Calculated properties

Within r²SCAN+rVV10, a tin substitutional on bismuth (SnBi) in Bi2 Fe1 Hf1 O6 [P21/c, monoclinic] (site fraction 1/8) (remark: doubtful: it includes the strain energy of another functional's geometry) is found to have a substitution energy of -0.47 eV.
Within GGA-PBEsol, Ni6 Rh3 Ta2 V1 [C2/m, monoclinic] is found to have an enthalpy of mixing ΔH_mix from the P4/mmm end members VRhNi2 and TaRhNi2 of 7.515 meV atom⁻¹, a VRH Poisson's ratio of 0.289, a longitudinal wave velocity of the polycrystalline aggregate of 5.951 km s⁻¹, a polycrystalline shear wave velocity of 3.241 km s⁻¹ and a θ_D^el of 465.1 K.
Within GGA-PBEsol, the (100) Al2 Au1 La1 Pt1 surface [P4/nmm, tetragonal] (film thickness 6.6 Å) is found to have an E_surf of 1.35 J m⁻².
Within r2SCAN meta-GGA, an iron substitutional on aluminum (FeAl) (site 2 of 2) in Al3 Co4 Ga1 [Pmmm, orthorhombic] (site fraction 1/12) (remark: doubtful) is found to have a lattice parameter a of 2.891 Å, a b-axis lattice constant of 3.978 Å, a unit-cell edge length c of 7.951 Å, an average distance from the impurity site to the 8 nearest atoms of 2.453 Å and a per-atom volume change ΔV/V_0 of 1.050 %.
Within MACE-MPA-0 (machine-learned potential), Au1 In1 Sc1 [P-6m2, hexagonal] is found to have an elastic stiffness coefficient c44 of 29.57 GPa, a VRH Poisson's ratio of 0.322, a longitudinal wave velocity of the polycrystalline aggregate of 3.809 km s⁻¹, a polycrystalline shear wave velocity of 1.950 km s⁻¹ and a θ_D^el of 235.7 K.
Within r2SCAN meta-GGA, Co6 Cu1 Ni3 Ru6 [Fmm2, orthorhombic] (remark: doubtful) is found to have a ΔH_f of 0.14 eV atom⁻¹.
Within r2SCAN meta-GGA, In1 Nb2 Rh2 Sb1 [I-42d, tetragonal] is found to have a calculated widest DOS gap near the Fermi level E_F of 0.475 eV and a calculated ε(lowest unoccupied) − ε(highest occupied) of 0.475 eV.
A neutral yttrium-site vacancy (VY) (next to 3 Ge) in Au1 Ge5 Y8 [I-4, tetragonal] (28 atoms per supercell) was studied in GGA-PBEsol, where its DOS near E_F (about ±0.4 eV) equals 0.598 states/eV per atom.
A tin substitutional on arsenic (SnAs) in As1 Ga4 Sb3 [I-42m, tetragonal] (site fraction 1/4) was studied in r2SCAN meta-GGA, where its lattice parameter a equals 6.032 Å, its unit-cell edge length c equals 12.14 Å, its average distance from the impurity site to the 4 nearest atoms equals 2.606 Å and its per-atom volume change ΔV/V_0 equals 1.455 %.
Within HSE06 hybrid DFT, the (11-20) Mg4 Pt1 Si2 surface [R-3m, rhombohedral] (film thickness 11.0 Å) is found to have an electron work function of 4.01 eV.
Within GGA-PBEsol, Pd2 Sn1 Ti1 [I4/mmm, tetragonal] is found to have an atomic volume of 16.2 A^3/atom.
the (101) Co2 Fe6 N1 surface [I4/mmm, tetragonal] (film thickness 4.1 Å) was studied in r2SCAN meta-GGA, where its electron work function equals 4.68 eV.
Within DFT-LDA, neutral antisite nitrogen on the carbon sublattice (NC) in NaHCN2 [Pbcm, orthorhombic] (40-atom supercell, referenced to the pure elements) (remark: doubtful: it includes the strain energy of another functional's geometry) is found to have an E_form of 1.77 eV.
Within r²SCAN+D3(BJ), a tellurium substitutional on arsenic (TeAs) (next to 3 Sb) in As2 Bi1 Sb1 [R3m, rhombohedral] (site fraction 1/14) is found to have a DOS near E_F (about ±0.4 eV) of 0.263 states/eV per atom.
Within SevenNet-0 (machine-learned potential), Ir1 Rh5 Sn8 [P-1, triclinic] is found to have a Voigt–Reuss–Hill shear modulus of 30.26 GPa, a Hill Young's modulus E_H of 83.72 GPa, a maximum zone-centre phonon frequency ω_max of the modelled cell of 194.5 1/cm, an enthalpy of mixing ΔH_mix from the C2/m end members Rh3Sn4 and Ir3Sn4 of -3.399 meV atom⁻¹, a VRH Poisson's ratio of 0.383 and a longitudinal wave velocity of the polycrystalline aggregate of 4.071 km s⁻¹.
Within HSE06 hybrid DFT, a neutral gold-site vacancy (VAu) in Au1 Sb1 Sr2 [Fm-3m, cubic] (32-atom supercell, referenced to the pure elements) (remark: doubtful: it includes the strain energy of another functional's geometry) is found to have an E_form of 0.78 eV.
Al5 Ga1 In2 S4 Se1 Te3 [Cm, monoclinic] was studied in r²SCAN+D3(BJ), where its ΔH_f equals -0.66 eV atom⁻¹.
Neutral antisite indium on the antimony sublattice (InSb) (next to 3 Ga and 1 In) in As1 Ga3 In1 Sb3 [R3m, rhombohedral] (32 atoms per supercell) was studied in HSE06 hybrid DFT, where its DOS near E_F (about ±0.4 eV) equals 0.146 states/eV per atom.
Within GGA-PBEsol, Co1 Cu8 Ni1 Pt4 [P2/m, monoclinic] is found to have a magnetic moment per atom of 0.15 μB per atom.
Ag1 Au7 Cd2 [Cm, monoclinic] was studied in r2SCAN meta-GGA, where its volumetric mass density equals 15.84 g/cc, its average nearest-neighbor distance equals 2.906 Å, its mean bond length at the Ag site for 12-fold coordination equals 2.932 Å and its mean bond length at the Cd site for 12-fold coordination equals 2.942 Å.
Within GGA-PBEsol, the (010) N3 Ti2 V1 surface [P21/m, monoclinic] (film thickness 7.4 Å) is found to have an electron work function of 3.43 eV.
Within HSE06 hybrid DFT, the (100) Al1 Bi1 O3 surface [Pnma, orthorhombic] (film thickness 10.8 Å) is found to have a calculated direct band gap of 3.566 eV.
Within MS1, the (001) surface of Ni2B [Pnma] (12.5 Å film) is found to have an electron work function of 4.85 eV.
the (110) Fe6 Ni2 Pd1 Pt1 surface [P4mm, tetragonal] (film thickness 7.5 Å) was studied in MACE-MPA-0 (machine-learned potential), where its E_surf equals 2.01 J m⁻².
Within HSE06 hybrid DFT, a cadmium substitutional on aluminum (CdAl) in Nb2AlC MAX phase [P63/mmc, hexagonal] (25% Cd-doped) is found to have a DOS near E_F (about ±0.4 eV) of 0.325 states/eV per atom.
In the lab, Mg1 N2 Sn1 (alloy, Fm-3m) shows a band gap of 2.3 eV. Mg1 N2 Sn1 [I-42d, tetragonal] was studied in B3LYP, where its calculated widest DOS gap near the Fermi level E_F equals 2.581 eV and its calculated ε(lowest unoccupied) − ε(highest occupied) equals 2.581 eV.
Within r2SCAN meta-GGA, a phosphorus substitutional on tellurium (PTe) (site 2 of 2) in Ge1 La6 S2 Te3 [C2/m, monoclinic] (site fraction 1/9) is found to have a lattice parameter a of 7.590 Å, a b-axis lattice constant of 13.11 Å, a unit-cell edge length c of 7.766 Å, an average distance from the impurity site to the 6 nearest atoms of 3.056 Å and a per-atom volume change ΔV/V_0 of -1.052 %.
Within HSE06 hybrid DFT, a neutral bismuth-site vacancy (VBi) in Bi4 S1 Y5 [I4/m, tetragonal] (30 atoms per supercell) is found to have a DOS near E_F (about ±0.4 eV) of 0.281 states/eV per atom.
Within r2SCAN meta-GGA, neutral antisite hafnium on the rhodium sublattice (HfRh) (8-fold site) in Hf3 In1 Rh4 [R-3m, rhombohedral] (32 atoms per supercell) is found to have a DOS near E_F (about ±0.4 eV) of 0.680 states/eV per atom.
Within r2SCAN meta-GGA, neutral antisite molybdenum on the aluminum sublattice (MoAl) (next to 9 Al and 3 Mo) in Al10 Cu1 Mo1 [P-1, triclinic] (36-atom supercell, referenced to the pure elements) is found to have an E_form of 0.10 eV.
Ge4 La4 N4 Pd3 Pt1 [I-42m, tetragonal] was studied in PET-OMat-S (machine-learned potential), where its atomic volume equals 17.8 A^3/atom.
Within GGA-PBEsol, a tellurium substitutional on copper (TeCu) in infinite-layer SrCuO2 (site fraction 1/8) (remark: doubtful: the average over energy may be far from the value at the Fermi level itself, and can even change the other way) is found to have a DOS near E_F (about ±0.4 eV) of 0.158 states/eV per atom.